Q: What does a learned potential, on a structure that the potential relaxed and DFT didn't give for CoHgKF6 (space group I-4, tetragonal)?
A: The volume after relaxation with a machine-learning interatomic potential instead of DFT is 15.71 Å^3/atom, the MLFF formation energy E_form of the MLFF-optimised structure without DFT re-optimisation is -2.100 eV per atom and the MLIP energy above competing phases (MLIP-relaxed structure, no DFT relaxation) is 73 meV atom⁻¹.

Task: estimate the a learned potential, on a structure that the potential relaxed and DFT didn't result for MnAs2Se4 (space group C2/c, monoclinic).
Answer: volume after relaxation with a machine-learning interatomic potential instead of DFT 24.13 Å^3/atom, MLFF formation energy E_form of the MLFF-optimised structure without DFT re-optimisation -0.352 eV per atom and MLIP energy above competing phases (MLIP-relaxed structure, no DFT relaxation) 21 meV atom⁻¹

Task: estimate the a learned potential, on a structure that the potential relaxed and DFT didn't result for AlCoO4H2 (space group Pmc2_1, orthorhombic).
Answer: volume after relaxation with a machine-learning interatomic potential instead of DFT 7.91 Å^3/atom, MLFF formation energy E_form of the MLFF-optimised structure without DFT re-optimisation -1.930 eV per atom and MLIP energy above competing phases (MLIP-relaxed structure, no DFT relaxation) 21 meV atom⁻¹

Q: What does a learned potential, on a structure that the potential relaxed and DFT didn't give for Ni4Pd4CuSn (space group Cmmm)?
A: The volume after relaxation with a machine-learning interatomic potential instead of DFT is 13.22 Å^3/atom, the MLFF formation energy E_form of the MLFF-optimised structure without DFT re-optimisation is -0.190 eV per atom and the MLIP energy above competing phases (MLIP-relaxed structure, no DFT relaxation) is 76 meV atom⁻¹.

Q: What does a learned potential, on a structure that the potential relaxed and DFT didn't give for Pb29O50 (space group C2/m, monoclinic)?
A: The volume after relaxation with a machine-learning interatomic potential instead of DFT is 16.34 Å^3/atom, the MLFF formation energy E_form of the MLFF-optimised structure without DFT re-optimisation is -0.940 eV per atom and the MLIP energy above competing phases (MLIP-relaxed structure, no DFT relaxation) is 49 meV atom⁻¹.

Q: What does a learned potential, on a structure that the potential relaxed and DFT didn't give for C20Sb3O2F5 (space group P1, triclinic)?
A: The volume after relaxation with a machine-learning interatomic potential instead of DFT is 13.34 Å^3/atom, the MLFF formation energy E_form of the MLFF-optimised structure without DFT re-optimisation is -0.673 eV per atom and the MLIP energy above competing phases (MLIP-relaxed structure, no DFT relaxation) is 37 meV atom⁻¹.

Q: What does a learned potential, on a structure that the potential relaxed and DFT didn't give for DyPt6Ge (space group Fm-3m)?
A: The volume after relaxation with a machine-learning interatomic potential instead of DFT is 15.86 Å^3/atom, the MLFF formation energy E_form of the MLFF-optimised structure without DFT re-optimisation is -0.562 eV per atom and the MLIP energy above competing phases (MLIP-relaxed structure, no DFT relaxation) is 116 meV atom⁻¹.

Experiment gives Li2SiO3 (Cmc21) a volume of 9.83 Å³/atom (298 K, diffraction) and a formation enthalpy of -1648.1 kJ/mol (298 K).
Q: What does a learned potential, on a structure that the potential relaxed and DFT didn't give for lithium metasilicate (Li2SiO3) (space group C2/m, monoclinic)?
A: The volume after relaxation with a machine-learning interatomic potential instead of DFT is 7.38 Å^3/atom, the MLFF formation energy E_form of the MLFF-optimised structure without DFT re-optimisation is -2.807 eV per atom and the MLIP energy above competing phases (MLIP-relaxed structure, no DFT relaxation) is 71 meV atom⁻¹.

Q: What does a learned potential, on a structure that the potential relaxed and DFT didn't give for InNiLi (space group P6_3/mmc, hexagonal)?
A: The volume after relaxation with a machine-learning interatomic potential instead of DFT is 15.18 Å^3/atom, the MLFF formation energy E_form of the MLFF-optimised structure without DFT re-optimisation is -0.213 eV per atom and the MLIP energy above competing phases (MLIP-relaxed structure, no DFT relaxation) is 38 meV atom⁻¹.

Q: What does a learned potential, on a structure that the potential relaxed and DFT didn't give for OsLiO4 (space group C2/m, monoclinic)?
A: The volume after relaxation with a machine-learning interatomic potential instead of DFT is 10.54 Å^3/atom, the MLFF formation energy E_form of the MLFF-optimised structure without DFT re-optimisation is -1.219 eV per atom and the MLIP energy above competing phases (MLIP-relaxed structure, no DFT relaxation) is 53 meV atom⁻¹.

Q: What does a learned potential, on a structure that the potential relaxed and DFT didn't give for NaLaVO4 (space group I4mm)?
A: The volume after relaxation with a machine-learning interatomic potential instead of DFT is 12.58 Å^3/atom, the MLFF formation energy E_form of the MLFF-optimised structure without DFT re-optimisation is -2.904 eV per atom and the MLIP energy above competing phases (MLIP-relaxed structure, no DFT relaxation) is 65 meV atom⁻¹.

Q: What does a learned potential, on a structure that the potential relaxed and DFT didn't give for CsBr2F (space group Immm, orthorhombic)?
A: The volume after relaxation with a machine-learning interatomic potential instead of DFT is 35.70 Å^3/atom, the MLFF formation energy E_form of the MLFF-optimised structure without DFT re-optimisation is -1.382 eV per atom and the MLIP energy above competing phases (MLIP-relaxed structure, no DFT relaxation) is 82 meV atom⁻¹.